First-principles data

- rhombohedral ordered In0.5Al0.5Sb (R3m): DFT-r2SCAN a-axis lattice constant 4.501 Å, lattice parameter c 22.07 Å, mass per unit volume 4.957 g/cm3, mean nearest-neighbor separation 2.715 Å, shortest Sb nearest-neighbour distance 2.670 Å, maximum first-shell Sb–neighbour separation r_max 2.836 Å
- orthorhombic GaAlB2N4 (Amm2), -2.25% biaxial strain in the (001) plane, other dimensions held: DD-r2SCANH calculated band gap 4.99 eV
- trigonal Cd5ZnSe6 (P3m1): DFT-r2SCAN atomic volume 27.8 Å³ per atom
- W2MoC2Si (Cm): DFT-HSE06 electronic DOS in a window of about ±0.2 eV centered on the Fermi energy 0.175 states/eV per atom
- cubic RhAgCu4 (F-43m): HISS ν_VRH 0.327, isotropic aggregate VP 4.645 km/s, aggregate shear-wave velocity VS 2.357 km/s, Debye temperature from elastic wave velocities 333.6 K
- tetragonal LaYH4 (P4/mmm), 1 + 1 superlattice: DFT-HSE06 B0 75 GPa
- trigonal IrCu2Al3 (P-3m1): DFT-r2SCAN (ρλ)_c 14.52 10⁻¹⁶ Ω m²
- tetragonal Ti2Ru3Al (P4/mmm), +2.4% biaxial strain in the (001) plane: DFT-PBEsol electronic DOS in a window of about ±0.2 eV centered on the Fermi energy 0.469 states/eV per atom, energy relative to the unstrained structure 21.86 meV per atom, mean in-plane normal stress in the tension-positive convention 10.14 GPa
- monoclinic wolframite-type CuWO4 (P2/c), +2% biaxial strain in the (010) plane: DFT-HSE06 (remark: not the ground state; without LO-TO splitting) highest Γ-point phonon frequency 958 1/cm; vs experiment: unstrained CuWO4 (P-1): highest zone-centre phonon = 906 cm⁻¹ (single crystal, Raman scattering)
- MgCd4Se5 (I-4m2), on the lattice of MgCd4S5: DFT (LDA) calculated band gap 1.00 eV
- tetragonal Ga2GeSe (I-42d): MS-PBEl atomic volume 24.3 Å³ per atom
- trigonal GaAlAsBi (P3m1): PET-OMAD-S (machine-learned potential) elastic modulus C44 21.80 GPa, ν_VRH 0.303, isotropic aggregate VP 3.713 km/s, aggregate shear-wave velocity VS 1.974 km/s, Debye temperature from elastic wave velocities 218.8 K